Calculated properties

Within GGA-PBE, monoclinic InGaPAs(010) surface [Cm] (4.1 Å film) is found to have a theoretical VBM–CBM gap of 1.94 eV.
Within MS2, monoclinic LiAgBi2I8 [C2/m] is found to have a theoretical VBM–CBM gap of 1.10 eV.
Within HSE, trigonal SnGe2S3(11-20) surface [P3m1] (3.8 Å film) is found to have a theoretical VBM–CBM gap of 1.68 eV.
tetragonal ZrSnO4 [I4_1/a] was studied in HSE06@PBE, where its theoretical VBM–CBM gap equals 5.02 eV.
A 2D sheet of monoclinic ZrSn2Se6 [C2/m] (2 layers) was studied in HSE03, where its theoretical VBM–CBM gap equals 0.69 eV.
orthorhombic Ta2O5(010) surface [Cmmm] (13.0 Å film) was studied in GGA-PBEsol, where its theoretical VBM–CBM gap equals 0.86 eV. Measurements on bulk Ta2O5 (Amm2) find a band gap of 4.0 eV (powder, diffuse reflectance).
monoclinic Ti2Mo3(100) surface [C2/m] (12.7 Å film) was studied in DFT-LDA, where its theoretical VBM–CBM gap equals 0.00 eV.
Within HSE06@PBE, a (110)-oriented film of AlP (about 12 Å thick, with N for the outermost P) is found to have a theoretical VBM–CBM gap of 1.32 eV.
Within PBE+D3(BJ), a sheet of BiTeCl [P63mc] (2 layers) is found to have a theoretical VBM–CBM gap of 1.08 eV. When bulk BiTeCl (polar hexagonal layered, P63mc) is measured, the band gap is 0.7 eV (optical spectroscopy).
Within HSE, a (11-20)-oriented film of ScInN2 (about 8 Å thick ({110} on the underlying cubic axes), with Sb for the outermost N) is found to have a theoretical VBM–CBM gap of 0.00 eV.
Within HSE06@PBE, monoclinic InGa3N4 [Pm] is found to have a theoretical VBM–CBM gap of 1.93 eV. As measured, In0.25Ga0.75N (alloy, wurtzite, P63mc) has a band gap of 2.71 eV (film, spectroscopic ellipsometry).
monoclinic Na3HF2(100) surface [C2/m] (5.0 Å film) was studied in GGA-PBEsol, where its theoretical VBM–CBM gap equals 3.22 eV.
Within PBEsol+D3(BJ), alpha-NaAlO2(11-20) surface (4.3 Å film) is found to have a theoretical VBM–CBM gap of 2.36 eV.
A 2D sheet of orthorhombic Ta2NiSe5 [Cmcm] (1 layer) was studied in GGA-PBE, where its theoretical VBM–CBM gap equals 0.00 eV.
orthorhombic PdPt3S4 [Fmmm] was studied in PBE0, where its theoretical VBM–CBM gap equals 1.80 eV.
rhombohedral Ge2STe(11-20) surface [R3m] (10.0 Å film) was studied in GGA-PBEsol, where its theoretical VBM–CBM gap equals 0.54 eV.